DFT results

## SrRh2B2N (space group I4/mmm), under an applied pressure of 10 GPa
optPBE-vdW results
DOS near EF (about ±0.2 eV): 0.244 states/eV per atom

## hafnium titanium silicide HfTiSi (space group Fmmm)
SOGGA results
E_form: -0.8 eV/atom

## strontium calcium telluride SrCaTe2 (space group R3m)
HSE06+BSE results
589 nm refractive index with excitonic contributions included: 2.854

## yttrium molybdenum niobium silicide Y2MoNbSi2 (space group P-4m2)
DFT (PBEsol) results
E_form: -0.7 eV/atom

## C4F12P2 (space group P-1), under an applied pressure of 1.5 GPa
PET-MAD-S 1.6+D3(BJ) (machine-learned potential) results
cell volume per atom: 12 A^3/atom

## magnesium zinc mercury oxide MgZn4HgO6 (space group C2)
DFT (PBEsol) results
calculated Eg: 0.2 eV

## gallium aluminum nitride GaAlN2 (space group R-3m)
CAM-B3LYP results
calculated Eg: 6.8 eV

## MgPb2S2Se (space group I4/mmm)
PET-OMAD-S (machine-learned potential) results
remark: without LO-TO splitting
top zone-centre optical mode: 264 1/cm

## ZnAu2Sn intermetallic (space group Fm-3m)
mBEEF results
E_form: 0.0 eV/atom

## tantalum sulfide TaS2 (space group Cm)
rVV10 results
calculated Eg: 0.0 eV

## SrPdCd4 intermetallic (space group F-43m)
DFT-LDA results
remark: doubtful: it includes the strain energy of another functional's geometry
E_form: -0.2 eV/atom

## GaAl2BP4 (space group P3m1), +1.5% (0001) biaxial strain
r2SCAN meta-GGA results
cell volume per atom: 19 A^3/atom

## Sc3TiGa2Co6 (space group Immm)
PET-OMat-S (machine-learned potential) results
G_Hill: 63.45 GPa
Young's modulus (Voigt–Reuss–Hill average): 165.3 GPa
ω_max(Γ) of the simulation cell: 322.3 1/cm
alloy formation enthalpy from the Fm-3m parent compounds ScTiCo2 and ScGaCo2: -5.754 meV atom⁻¹
Poisson's ratio (Hill): 0.302
longitudinal wave speed cL in a polycrystal: 5.706 km s⁻¹

## MoRh2Al intermetallic (space group P4/mmm)
r2SCAN meta-GGA results
E_form: -0.7 eV/atom

## LaAs2 (space group P21/c)
r²SCANh results
calculated direct gap Eg,dir: 1.275 eV

## magnesium gallium hafnium oxide MgGa2HfO6 (space group R3), +2.4% [11-20] uniaxial strain, lateral dimensions fixed
r²SCANh+SOC results
calculated direct gap Eg,dir: 5.051 eV

## Li2GeF6 (space group P-31m)
PET-MAD-S 1.6 (machine-learned potential) results
cell volume per atom: 10 A^3/atom
measured: Li2GeF6 (P321): volume 10.48 Å³/atom (diffraction)

## AlB2N3 (space group P63mc), at 8 GPa
PET-OMAD-S (machine-learned potential) results
lattice thermal conductivity at 300 K, averaged over x, y and z: 124.2 W m-1 K-1
lattice thermal conductivity perpendicular to the c axis at 300 K: 147.1 W m-1 K-1
lattice thermal conductivity κL along c at 300 K: 78.37 W m-1 K-1
orientation-averaged phonon thermal conductivity at 300 K for isotopically pure material: 132.8 W m-1 K-1

## MgScIrSn intermetallic (space group F-43m)
DFT (PBEsol) results
bulk modulus K: 129 GPa

## Pt3Te5Se (space group R3)
vdW-DF-cx results
E_form: -0.4 eV/atom

## In3GaN4 (space group P-43m)
r2SCAN meta-GGA results
ρ: 6.730 g/cm3
nearest-neighbor distance averaged over all atoms: 2.048 Å
lattice constant a: 4.877 Å
mean separation ⟨d⟩ between gallium and its 4 closest neighbors: 1.980 Å
mean separation ⟨d⟩ between indium and its 4 closest neighbors: 2.159 Å

## ZnAlPSe (space group R3m), +0.8% (0001) biaxial strain
DFT (PBEsol) results
remark: without LO-TO splitting
top zone-centre optical mode: 427 1/cm

## HfSi4C3Ge2 (space group Cm)
DFT (PBEsol) results
remark: without LO-TO splitting
top zone-centre optical mode: 841 1/cm

## Ta4Nb5 intermetallic (space group P-3m1)
HSE06 hybrid DFT results
calculated Eg: 0.0 eV